{"compound": "trigonal Cl6 Cr1 Na1 Tl2", "space_group": "P-3m1, No. 164", "method": "r2SCAN+U", "highest magnetic moment on any atom [Bohr magnetons]": 2.75, "magnetisation μ0M [T]": 0.00, "lowest energy among non-FM spin configurations, referenced to FM [meV per magnetic atom]": -1}
{"compound": "orthorhombic manganese tetraboride", "space_group": "Pnnm, No. 58", "method": "GGA-PBE", "highest magnetic moment on any atom [Bohr magnetons]": 0.58, "magnetisation μ0M [T]": 0.00, "absolute value of the spin polarization at EF [%]": 0.0, "lowest energy among non-FM spin configurations, referenced to FM [meV per magnetic atom]": -6}
{"compound": "orthorhombic B2 Co1 Ti1 V1", "space_group": "Cmmm, No. 65", "method": "r2SCAN meta-GGA", "highest magnetic moment on any atom [Bohr magnetons]": 1.58, "magnetisation μ0M [T]": 0.44, "absolute value of the spin polarization at EF [%]": 53, "lowest energy among non-FM spin configurations, referenced to FM [meV per magnetic atom]": 44}
{"compound": "rhombohedral Cl2 Mn1 O8", "space_group": "R-3, No. 148", "method": "r2SCAN+U", "highest magnetic moment on any atom [Bohr magnetons]": 4.30, "magnetisation μ0M [T]": 0.00, "lowest energy among non-FM spin configurations, referenced to FM [meV per magnetic atom]": -1}
{"compound": "orthorhombic Fe1 Ge1 Ta1", "space_group": "Amm2, No. 38", "method": "r2SCAN meta-GGA", "highest magnetic moment on any atom [Bohr magnetons]": 2.32, "magnetisation μ0M [T]": 0.00, "absolute value of the spin polarization at EF [%]": 0.0, "lowest energy among non-FM spin configurations, referenced to FM [meV per magnetic atom]": -83}
{"compound": "hexagonal Fe1 O1 Se1 Sr1", "space_group": "P6₃mc, No. 186", "method": "r2SCAN+rVV10", "highest magnetic moment on any atom [Bohr magnetons]": 2.94, "magnetisation μ0M [T]": 0.00, "lowest energy among non-FM spin configurations, referenced to FM [meV per magnetic atom]": -43}
{"compound": "monoclinic Fe5 Li2 S8", "space_group": "P2, No. 3", "method": "r2SCAN+rVV10", "highest magnetic moment on any atom [Bohr magnetons]": 3.40, "magnetisation μ0M [T]": 0.16}
{"compound": "monoclinic Cl7 Mo1 Tc1", "space_group": "C2/m, No. 12", "method": "r2SCAN+U+rVV10", "highest magnetic moment on any atom [Bohr magnetons]": 2.14, "magnetisation μ0M [T]": 0.00}
{"compound": "tetragonal Co2 K1 Se2", "space_group": "I4/mmm, No. 139", "experiment": "ordered moment = 0.6 μB (for Co, give or take 0.1, at 3.5 K, by neutron diffraction, on a powder)", "method": "r2SCAN meta-GGA", "remark": "the magnetic order is undecided", "highest magnetic moment on any atom [Bohr magnetons]": 2.22, "magnetisation μ0M [T]": 0.00, "absolute value of the spin polarization at EF [%]": 0.0, "lowest energy among non-FM spin configurations, referenced to FM [meV per magnetic atom]": -2}
{"compound": "rhombohedral Cl6 Cs1 Os1", "space_group": "R-3, No. 148", "method": "HSE06 hybrid DFT", "highest magnetic moment on any atom [Bohr magnetons]": 1.73, "magnetisation μ0M [T]": 0.00, "lowest energy among non-FM spin configurations, referenced to FM [meV per magnetic atom]": -8}
{"compound": "hexagonal B2 Ce1 Co3", "space_group": "P6/mmm, No. 191", "method": "r2SCAN meta-GGA", "highest magnetic moment on any atom [Bohr magnetons]": 0.73, "magnetisation μ0M [T]": 0.00, "absolute value of the spin polarization at EF [%]": 40, "lowest energy among non-FM spin configurations, referenced to FM [meV per magnetic atom]": -24}
{"compound": "monoclinic Al2 Mn1 O5", "space_group": "C2/c, No. 15", "method": "r2SCAN+U", "remark": "the magnetic order is undecided", "highest magnetic moment on any atom [Bohr magnetons]": 2.60, "magnetisation μ0M [T]": 0.49, "lowest energy among non-FM spin configurations, referenced to FM [meV per magnetic atom]": 0.0}
{"compound": "cubic Cl6 Cs2 Mn1 Pb1", "space_group": "Fm-3m, No. 225", "method": "r2SCAN+U", "highest magnetic moment on any atom [Bohr magnetons]": 4.48, "magnetisation μ0M [T]": 0.00, "lowest energy among non-FM spin configurations, referenced to FM [meV per magnetic atom]": -3.5}
{"compound": "V6FeRh", "space_group": "Pm-3", "method": "r2SCAN meta-GGA", "highest magnetic moment on any atom [Bohr magnetons]": 1.95, "magnetisation μ0M [T]": 0.00, "absolute value of the spin polarization at EF [%]": 0.0, "lowest energy among non-FM spin configurations, referenced to FM [meV per magnetic atom]": -64.7}
{"compound": "hexagonal MnCoGe", "space_group": "P6₃/mmc, No. 194", "experiment": "ordered moment = 2.4 μB (hexagonal Ni2In-type, for Mn, NMR), net moment = 0.927 μB/atom", "method": "GGA-PBE", "highest magnetic moment on any atom [Bohr magnetons]": 2.85, "magnetisation μ0M [T]": 0.00, "absolute value of the spin polarization at EF [%]": 0.0, "lowest energy among non-FM spin configurations, referenced to FM [meV per magnetic atom]": -3}
{"compound": "MnOCl", "space_group": "Pmmn", "method": "GGA-PBE", "highest magnetic moment on any atom [Bohr magnetons]": 3.29, "magnetisation μ0M [T]": 0.84, "absolute value of the spin polarization at EF [%]": 100, "lowest energy among non-FM spin configurations, referenced to FM [meV per magnetic atom]": 0.0}